compound & symmetry & system & theory & remark & result & lab value \\
\hline
ZnHgBeTe3 & P3m1, trigonal & - & PET-OMAD-S (machine-learned potential) & - & elastic constant C44 14.47 GPa; Poisson's ratio (Hill average) 0.333; longitudinal speed of sound in a polycrystal 3.308 km/s; transverse speed of sound in a polycrystal 1.656 km/s; elastic Debye temperature 182.1 K & - \\
zincblende GaAs & - & - & HSE06 hybrid DFT & - & computed smallest direct gap 1.405 eV & band gap 1.42 eV (300 K, bulk) \\
NaCl-type BaTe & - & uniaxial strain ε = +0.75% along [001] & PBE0@PBE & - & computed band gap 2.86 eV & - \\
CsCl-type ScMg & - & - & DFT (PBE) & - & density of states within about 0.2 eV of the Fermi level 1.210 states/eV per atom & - \\
AuScGe & P63mc, hexagonal & - & LAK & doubtful & density of states within about 0.2 eV of the Fermi level 0.126 states/eV per atom & - \\
rocksalt TiN & - & - & r2SCAN meta-GGA & - & phonon-limited resistivity at 300 K 16.8 μΩ cm & resistivity 21.7 μΩ cm (face-centred cubic) \\
Mg2SrSb2 & P-3m1, trigonal & - & GW (G0W0@PBE) & - & computed smallest direct gap 2.201 eV & - \\
hexagonal close-packed Ru & - & - & PET-OMAD-S (machine-learned potential) & without LO-TO splitting & top optical phonon 254 cm-1 & - \\
3R-InAgO2 & - & +3.6% isotropic strain within the (0001) plane & PET-MAD-S 1.6 (machine-learned potential) & - & volume 15.5 Å³/atom & unstrained InAgO2 (R-3m): volume 14.63 Å³/atom (diffraction) \\
Ta2NbCN2 & Amm2 & - & r2SCAN meta-GGA & without LO-TO splitting & top optical phonon 763 cm-1 & - \\
zincblende ZnSe & F-43m, cubic & - & PW91 & - & computed smallest direct gap 1.332 eV & band gap 2.67 eV (zincblende) \\
AlGaN2 & R3m, rhombohedral & - & DFT (PBEsol) & - & computed smallest direct gap 2.665 eV & - \\